| compound | functional | volume [Å3/atom] | observed |
|---|---|---|---|
| lithium niobite (LiNbO$_{2}$) | MACE-MPA-0 (machine-learned potential) | 10.2 | volume 9.66 Å³/atom (diffraction) |